Calculated properties

rhombohedral LuLaCO in R3m (-3% uniaxial strain along [0001]) was studied in PBEsol, where its theoretical energy gap equals 0.00 eV.
orthorhombic HfSnSiO6 in P222_1 (P2221 order with 100% unlike pairs) was studied in PBE, where its theoretical energy gap equals 3.26 eV.
monoclinic Ga6InAlP2As6 in Cm (+0.75% shear strain between [100] and [010]) was studied in LDA, where its theoretical energy gap equals 0.57 eV.
monoclinic Al2ScInN4 in Pm was studied in PBEsol, where its theoretical energy gap equals 2.00 eV.
Within PBE, trigonal SnSi5C6 in P3m1 (-1% uniaxial strain along [0001]) is found to have a theoretical energy gap of 0.95 eV.
rhombohedral Al2NP in R3m (-0.8% uniaxial strain along [1-100]) was studied in r2SCAN+D3(BJ)-ATM, where its theoretical energy gap equals 0.00 eV.
Within RPBE, monoclinic Ti3ZrO8 in Pm is found to have a theoretical energy gap of 3.03 eV.
Within PBE, tetragonal GaSc2N3 in I4/mmm is found to have a theoretical energy gap of 0.43 eV.
orthorhombic HgCuAgI4 in P222 (+2% biaxial strain in the (001) plane) was studied in r2SCAN+D4, where its theoretical energy gap equals 0.70 eV.
Within HSE06@PBE, tetragonal Al4P2AsSb in P-42m is found to have a theoretical energy gap of 1.20 eV.
monoclinic Ti2Zr3Hf2N7 in C2/m was studied in PBE, where its theoretical energy gap equals 0.00 eV.
Within PBE, calcite-type nickelous carbonate is found to have a theoretical energy gap of 1.64 eV.
cubic rubidium triiodoplumbate in Pm-3m (on the lattice of CsPbI3) was studied in GW (G0W0 from PBE), where its theoretical energy gap equals 2.13 eV.
Within PBEsol, rhombohedral InMg in R-3m is found to have a theoretical energy gap of 0.00 eV.
Within HSE06, rhombohedral SnPbI4 in R-3m is found to have a theoretical energy gap of 2.53 eV.
Within PBE, orthorhombic TiHf3O8 in Amm2 (on the lattice of Hf3ZrO8) is found to have a theoretical energy gap of 2.58 eV.
hexagonal TiSiC2 in P6_3mc was studied in PBE0, where its theoretical energy gap equals 2.71 eV.
Within HSE06, cubic perovskite yttrium monoaluminate in Pm-3m is found to have a theoretical energy gap of 4.35 eV.
monoclinic BiSbS3 in C2 was studied in r2SCAN+D4, where its theoretical energy gap equals 1.30 eV.
Measurements on unstrained Zn4RbAs3 (P4/mmm) find a band gap of 0.58 eV (polycrystal, Arrhenius fit of intrinsic resistivity above 595 K). Within revPBE+D3(BJ), tetragonal Zn4RbAs3 in P4/mmm (+1.5% biaxial strain in the (001) plane) is found to have a theoretical energy gap of 0.00 eV.
Within HSE06, zinc-blende FeO in F-43m (on the lattice of ZnO) is found to have a theoretical energy gap of 0.00 eV.
Within r2SCAN+rVV10, monoclinic Nb3HfN4 in C2/c is found to have a theoretical energy gap of 0.00 eV.
Ba2Ru2N3F3 in Fmm2 (+1.6% uniaxial strain along [100], other dimensions held) was studied in PBE, where its theoretical energy gap equals 0.00 eV.
rhombohedral NbLi2PO6 in R3 was studied in PBE0@PBE, where its theoretical energy gap equals 5.86 eV.
BaCaSn2O6 in P4/mmm was studied in PBE, where its theoretical energy gap equals 0.83 eV.
As measured, unstrained Co9S8 (Fm-3m) has a band gap of 0 eV (metallic, no gap). Within r2SCAN, cubic nonacobalt octasulfide in Fm-3m (-3% uniaxial strain along [001], other dimensions held) is found to have a theoretical energy gap of 0.00 eV.
Within r2SCAN, MgSnGe2Sb4 in Cm (+1.5% uniaxial strain along [010]) is found to have a theoretical energy gap of 0.00 eV.
As measured, Ta2O5 (phase not stated) has a band gap of 4.2 eV (300 K). Within HSE06@PBE, orthorhombic ditantalum pentoxide in Pmmn is found to have a theoretical energy gap of 4.05 eV.
orthorhombic Li5PS4Cl2 in Amm2 (+1% biaxial strain in the (001) plane, other dimensions held) was studied in PBEsol, where its theoretical energy gap equals 2.61 eV.
Within PBEsol, trigonal Cd4Hg2Se5Te in P3m1 is found to have a theoretical energy gap of 0.00 eV.
In the lab, AlN (P63mc) shows a band gap of 6.2 eV (wurtzite, 300 K, direct). Within LDA, wurtzite aluminium nitride is found to have a theoretical energy gap of 4.41 eV.
A nanosheet of SnTiS4 was studied in WC (remark: doubtful: the gap is so narrow that the bands may be crossed or inverted), where its theoretical energy gap equals 0.03 eV.